First-principles data

Q: What does HSEsol give for Ta3NbW2C3 (tantalum niobium tungsten carbide) (P3m1) (P3m1 atomic arrangement with 25% mixed pairs)?
A: The calculated band-gap energy is 0.0 eV.

Q: What does GGA-PBEsol give for Ca3WO6 (calcium tungsten oxide) (Fm-3m) (P = 3 GPa)?
A: The calculated band-gap energy is 2.8 eV.
Experiment gives Ca3WO6 (P21/c) at ambient pressure a band gap of 3.6 eV (powder, diffuse reflectance).

Q: What does r²SCAN0 give for α-CF4 (C2/c) (at 2 GPa)?
A: The calculated band-gap energy is 13.7 eV.

Task: estimate the HISS result for TaCo4Al5 (P4/mmm) (+1% biaxial strain in the (001) plane).
Answer: calculated band-gap energy 0.0 eV

Q: What does HSE give for MoCu3Se4 (molybdenum copper selenide) (P-43m)?
A: The calculated band-gap energy is 0.0 eV.

Task: estimate the B3LYP result for Cs2ReF6 (P-3m1) (+1.5% biaxial strain in the (0001) plane).
Answer: calculated band-gap energy 4.3 eV

Task: estimate the HSE result for LuBiO4 (I41/amd) (remark: doubtful: two programs disagree under PBEsol).
Answer: calculated band-gap energy 2.5 eV

Q: What does HSE give for Ti2WAl2 intermetallic (C2/m) (P = 10 GPa)?
A: The calculated band-gap energy is 0.0 eV.